{"formula": "Cu3TaSe4", "sg": "I-42m", "xc": "r²SCAN+rVV10", "remark": "without LO-TO splitting", "highest phonon wavenumber at q = 0 (without LO–TO splitting) [1/cm]": 265}
{"formula": "lead vanadium oxide (Pb2V3O9)", "sg": "Cc", "xc": "r²SCAN+U", "remark": "without LO-TO splitting", "highest phonon wavenumber at q = 0 (without LO–TO splitting) [1/cm]": 965}
{"formula": "rubidium tungsten oxide (Rb2WO4)", "sg": "C2/m", "xc": "DFT-r2SCAN", "remark": "without LO-TO splitting", "highest phonon wavenumber at q = 0 (without LO–TO splitting) [1/cm]": 938}
{"formula": "magnesium mercury fluoride (Mg2HgF6)", "sg": "P-31m", "xc": "DFT-r2SCAN", "remark": "without LO-TO splitting", "highest phonon wavenumber at q = 0 (without LO–TO splitting) [1/cm]": 473}
{"formula": "Mo3VFeMgO14", "sg": "P21", "xc": "r²SCAN+U", "remark": "without LO-TO splitting", "highest phonon wavenumber at q = 0 (without LO–TO splitting) [1/cm]": 1033}
{"formula": "pyrochlore Hf2La2O7", "sg": "Fd-3m", "xc": "DFT-r2SCAN", "remark": "without LO-TO splitting", "highest phonon wavenumber at q = 0 (without LO–TO splitting) [1/cm]": 756, "measured": "highest zone-centre phonon = 755 cm⁻¹ (pyrochlore, powder, highest Raman-active mode, F2g, Raman spectroscopy)"}
{"formula": "alpha-Mg2SiO4", "xc": "r²SCAN+U", "remark": "without LO-TO splitting", "highest phonon wavenumber at q = 0 (without LO–TO splitting) [1/cm]": 985, "measured": "highest zone-centre phonon = 987 cm⁻¹ (single crystal, infrared reflectivity)"}
{"formula": "sodium samarium sulfide (NaSmS2)", "sg": "R-3m", "xc": "HSEsol", "remark": "without LO-TO splitting", "highest phonon wavenumber at q = 0 (without LO–TO splitting) [1/cm]": 272}
{"formula": "yttrium scandium nitride (YScN2)", "sg": "R-3m", "xc": "r²SCANh", "remark": "without LO-TO splitting", "highest phonon wavenumber at q = 0 (without LO–TO splitting) [1/cm]": 615}
{"formula": "magnesium cadmium selenide (Mg2CdSe3)", "sg": "Cc", "xc": "HSEsol", "remark": "without LO-TO splitting", "highest phonon wavenumber at q = 0 (without LO–TO splitting) [1/cm]": 301}
{"formula": "KTaO8P2", "sg": "P21/c", "xc": "DFT-r2SCAN", "remark": "without LO-TO splitting", "highest phonon wavenumber at q = 0 (without LO–TO splitting) [1/cm]": 1300}
{"formula": "scandium oxide (Sc2O3)", "sg": "R-3c", "xc": "PBE0", "remark": "without LO-TO splitting", "highest phonon wavenumber at q = 0 (without LO–TO splitting) [1/cm]": 656, "measured": "Sc2O3 (Ia-3): highest zone-centre phonon = 669 cm⁻¹ (powder, Raman)"}
{"formula": "hafnium vanadium oxide (HfV2O6)", "sg": "C2/m", "xc": "r²SCAN+U", "remark": "without LO-TO splitting", "highest phonon wavenumber at q = 0 (without LO–TO splitting) [1/cm]": 971}
{"formula": "MgCdGa4S8", "sg": "P-4", "xc": "r²SCANh", "remark": "without LO-TO splitting", "highest phonon wavenumber at q = 0 (without LO–TO splitting) [1/cm]": 395}
{"formula": "Pb2O5S", "sg": "C2/m", "xc": "r²SCAN0", "remark": "without LO-TO splitting", "highest phonon wavenumber at q = 0 (without LO–TO splitting) [1/cm]": 1147}
{"formula": "Li2Ga7 intermetallic", "sg": "R3m", "xc": "DFT-r2SCAN", "remark": "without LO-TO splitting", "highest phonon wavenumber at q = 0 (without LO–TO splitting) [1/cm]": 320}